Calculated properties

With SevenNet-l3i5 (machine-learned potential), we obtain for orthorhombic Fe4O3F5 in Amm2 (-2.25% uniaxial strain along [010]) a volume of 12 Å³/atom.

Calculations on rhombohedral Mg2SnGeO6 in R3 with SevenNet-l3i5 (machine-learned potential) yield a volume of 11 Å³/atom.

With LDA, we obtain for CdMgAsCl in P3m1 a volume of 26 Å³/atom.

Calculations on trigonal InGa3Se2S2 in P3m1 (+2.4% biaxial strain in the (0001) plane) with PBE+D3(BJ) yield a volume of 25 Å³/atom.

With PBEsol, we obtain for NaLiO4 in P2/m a volume of 11 Å³/atom.

Calculations on tetragonal intermetallic TiVCu3Pb3 in P4mm with PBEsol yield a volume of 18 Å³/atom.

With PBEsol, we obtain for rhombohedral lead titanium nitride PbTiN2 in R-3m (at 15 GPa) a volume of 12 Å³/atom.

With PBE+U, we obtain for VAlO3 in R3c (no spin) a volume of 10 Å³/atom.

With PBE, we obtain for RuIr in P-6m2 (-1.2% biaxial strain in the (0001) plane) a volume of 14 Å³/atom.

Calculations on trigonal Sn2GeTe3 in P-3m1 (+1% biaxial strain in the (11-20) plane) with PBE yield a volume of 31 Å³/atom.

With PET-OMat-S (machine-learned potential), we obtain for tetragonal palladium phosphide Pd3P in I-4 a volume of 15 Å³/atom. As measured, Pd3P (Pnma) has a volume of 14.35 Å³/atom (diffraction).

Calculations on tetragonal lead tin hafnium oxide Pb2SnHf3O9 in P4/mmm with MACE-MPA-0 (machine-learned potential) yield a volume of 14 Å³/atom.

Calculations on C40 WSi2 with PBE yield a volume of 14 Å³/atom. In experiments on WSi2 (I4/mmm), the volume is 13.48 Å³/atom (diffraction).

Calculations on ZnAl2O4 spinel in Fd-3m with rigid-ion Morse (force field) yield a volume of 9 Å³/atom. Experiment gives it a volume of 9.44 Å³/atom (diffraction).

Calculations on rhombohedral silver nickel antimonide AgNi2Sb in R-3m (at 4.5 GPa) with PET-OMat-S (machine-learned potential) yield a volume of 15 Å³/atom.

With PBEsol, we obtain for Cu5NiSn2 in Pmm2 (+1.2% uniaxial strain along [001]) a volume of 14 Å³/atom.